Calculated properties

α-GaTe; PBE0@PBE; calculated minimum direct energy gap 2.168 eV [measured: band gap 1.66 eV (layered, 300 K)]
ZnSe (Pmmn), (100) surface, 8.0 Å film; HSE; calculated minimum direct energy gap 2.882 eV [measured: bulk ZnSe (sphalerite, F-43m): band gap 2.58 eV (at Γ)]
(100)-oriented Al2S3 surface (C2/m), 14.9 Å thin film; HSE12; calculated minimum direct energy gap 3.122 eV [measured: bulk Al2S3 (P61): band gap 4.1 eV]
CdMg4Te5 (R3m); r²SCAN; calculated minimum direct energy gap 2.228 eV
(010)-oriented ZnCd2PbSe4 surface (Cm), 6.4 Å thin film; HSEsol; calculated minimum direct energy gap 2.304 eV
BeK2Rb2As2, (11-20) slab, ca. 8 Å thick, in the ordered crystal's own setting, outermost Be sites occupied by Mg; HISS; calculated minimum direct energy gap 0.933 eV
ScY2N3 (P-3m1); HSEsol; calculated minimum direct energy gap 1.550 eV
Sc2GeTe4 (P-1); r²SCAN+SOC; calculated minimum direct energy gap 0.748 eV
(11-20)-oriented CuSrO6I surface (P312), 5.1 Å thin film; HSE; calculated minimum direct energy gap 2.245 eV; maximum local spin moment 0.000 Bohr magnetons
Li6NCl3 (P-3m1), (11-20) surface, 7.2 Å film; r²SCAN; calculated minimum direct energy gap 2.070 eV
HfSSe (C2/m), nanosheet, 3 layers thick; HISS; calculated minimum direct energy gap 1.861 eV; harmonic mean of the directional hole effective masses 0.222 m_0
(001)-oriented BeCsF3 surface (P212121), 6.5 Å thin film; HISS; calculated minimum direct energy gap 9.176 eV
(100)-oriented ScNaK2F6 surface (I4/m), 8.9 Å thin film; HSE12s; calculated minimum direct energy gap 7.226 eV
Ti3ZrSe8 (R-3m), nanosheet, number of layers: 1; HSE06+D3(BJ) (remark: doubtful); calculated minimum direct energy gap 0.317 eV
(010)-oriented SnPb4Se4Te surface (Cm), 6.5 Å thin film; HSE12s; calculated minimum direct energy gap 1.000 eV [measured: bulk SnPb4Se4Te (alloy, Fm-3m): band gap 0.14 eV (300 K, handbook value)]
(110)-oriented InTl4Br5 surface (I4/m), 22.0 Å thin film; HSE; calculated minimum direct energy gap 2.708 eV